First-principles data

Q: What does r²SCAN give for ScSbNi2O6 in R3?
A: The highest spin moment of any atom is 1.650 μ_B.
As measured, it has an ordered moment of 1.87 μB (for Ni, in a helical model with equal moments, at 1.7 K, by neutron diffraction, on a powder).

Q: What does GFN1-xTB (tight binding) give for ordered Ge0.5625Si0.4375 in Pm?
A: The volume is 23 Å³ per atom.

Task: estimate the SevenNet-0 (machine-learned potential) result for Sr2ZrMnO6 in P4/mmm (remark: not the ground state).
Answer: elastic constant C44 64.60 GPa

Q: What does GGA-PBEsol give for Zn3PbTe4 in P6_3mc?
A: The electron effective mass is 0.15 mₑ.

Task: estimate the GGA-PBEsol result for Re3B in Cmcm (-1.5% biaxial strain in the (001) plane).
Answer: electronic density of states near the Fermi level (within about 0.2 eV) 0.556 states/eV per atom, energy difference ΔE with respect to the unstrained lattice 10.49 meV/atom and mean in-plane normal stress in the tension-positive convention -9.297 GPa

Q: What does r²SCAN give for VTaSe4 in P-6m2 (-1.6% (0001) biaxial strain)?
A: The total magnetic moment per atom is 0.2 μ_B/atom.

Task: estimate the LDA result for GeSiN2O in Cm.
Answer: hole effective mass m_h* harmonically averaged over directions 1.764 mₑ

Task: estimate the GGA-PBE result for ReRu2Si in Fm-3m.
Answer: volume 14 Å³ per atom

Task: estimate the MS2 result for rock-salt VN (remark: doubtful: it includes the strain energy of another functional's geometry).
Answer: formation energy from the elements -1.0 eV atom⁻¹
Experimentally, VN (Fm-3m) has a formation enthalpy of -217.1 kJ/mol, or -1.125 eV/atom (fcc).

Q: What does LDA give for KIn2Cl3 in Immm?
A: The formation energy from the elements is -1.4 eV atom⁻¹.

Q: What does MACE-MPA-0 (machine-learned potential) give for Al3P2As in P3m1 (remark: without LO-TO splitting)?
A: The maximum zone-center phonon frequency (no LO-TO splitting) is 430 cm⁻¹.

Q: What does r²SCAN+rVV10 give for ZrSnS4 in P2/m (at 2 GPa)?
A: The computed band gap is 0.0 eV.

Q: What does HSE06 give for MnVO3 in R-3 (in the MnNiO3 lattice)?
A: The total magnetic moment per atom is 0.8 μ_B/atom.

Q: What does MACE-MPA-0 (machine-learned potential) give for TaMo3 in Pm-3n (remark: without LO-TO splitting)?
A: The maximum zone-center phonon frequency (no LO-TO splitting) is 156 cm⁻¹.

Task: estimate the GGA-PBEsol result for Cu6RuPdN2 in P4/mmm (remark: doubtful: it includes the strain energy of another functional's geometry).
Answer: formation energy from the elements 0.3 eV atom⁻¹

Task: estimate the MACE-MPA-0 (machine-learned potential) result for Hf2TiCrN4 in P2/m (+1.5% (100) biaxial strain).
Answer: volume 11 Å³ per atom